Simulation summary

compound, space group, system, method, remark, result, observed
Sn2AlLa9, "P4/mmm, no. 123", "neutral La vacancy defect (site 2 of 4), 24-atom simulation cell", DFT-PBEsol, -, DOS within ~0.4 eV of EF 1.196 states/eV per atom, -
AgY3Mg2, "P4/mmm, no. 123", "neutral Mg vacancy defect, 24-atom simulation cell", DFT-HSE06, -, DOS within ~0.4 eV of EF 0.769 states/eV per atom, -
La4SbAs2Te, "P2/m, no. 10", "Se on the Te site, 1 in every 4 substituted", DFT-r2SCAN, -, DOS within ~0.4 eV of EF 0.307 states/eV per atom, -
SnNi3, "P6_3/mmc, no. 194", "Sb on the Sn site, 1 in every 6 substituted", r2SCAN+SOC, -, DOS within ~0.4 eV of EF 0.780 states/eV per atom, -
Ti3Hf4C3N4, "R3m, no. 160", -, r2SCAN+SOC, -, DOS within ~0.4 eV of EF 0.301 states/eV per atom, -
ZnFe4Ti, "F-43m, no. 216", -, DFT-PBEsol, doubtful, DOS within ~0.4 eV of EF 0.794 states/eV per atom; spin polarization near EF 3.83 %; largest atomic spin magnetic moment 1.592 μB, -
MgLaNi2As2, C2/m, -, DFT-PBEsol, -, DOS within ~0.4 eV of EF 0.469 states/eV per atom, -
ZnRhMg, "I4mm, no. 107", "Ag on the Mg site, 1 in every 9 substituted", WC, -, DOS within ~0.4 eV of EF 0.306 states/eV per atom, -
Mn13Si3, "Pm-3m, no. 221", -, OFR2, -, DOS within ~0.4 eV of EF 0.960 states/eV per atom; spin polarization near EF 46.57 %; largest atomic spin magnetic moment 2.249 μB, -
niobium digermanide, "P6_422, no. 181", "neutral Ge vacancy defect, 27-atom simulation cell", r2SCAN+D3(BJ)-ATM, -, DOS within ~0.4 eV of EF 0.357 states/eV per atom, -
PtFeRuV, "Pmmm, no. 47", -, r2SCAN+rVV10, doubtful, DOS within ~0.4 eV of EF 0.742 states/eV per atom; spin polarization near EF -43.64 %; largest atomic spin magnetic moment 3.136 μB, -
Au6Si, "P4/mmm, no. 123", "Pt on the Au site (site 2 of 3), 1 in every 24 substituted", DFT-HSE06, -, DOS within ~0.4 eV of EF 0.287 states/eV per atom, -
Ni, Fm-3m, -, DFT (LDA), -, DOS within ~0.4 eV of EF 1.585 states/eV per atom; spin polarization near EF -60.65 %; largest atomic spin magnetic moment 0.626 μB, "ordered moment = 0.62 μB (for Ni, neutron scattering)"
Ta4WC2N3, Cm, "neutral Ta vacancy (next to 3 C and 3 N), 30-atom cell", DFT-r2SCAN, -, DOS within ~0.4 eV of EF 0.281 states/eV per atom, -
Ga2Hf5C3, "C2/m, no. 12", "B on the C site (site 2 of 2), 1 in every 9 substituted", DFT-HSE06, -, DOS within ~0.4 eV of EF 0.224 states/eV per atom, -
Cr2Ru, Fd-3m, "neutral Cr vacancy, 24-atom cell", r2SCAN+SOC, -, DOS within ~0.4 eV of EF 0.921 states/eV per atom, -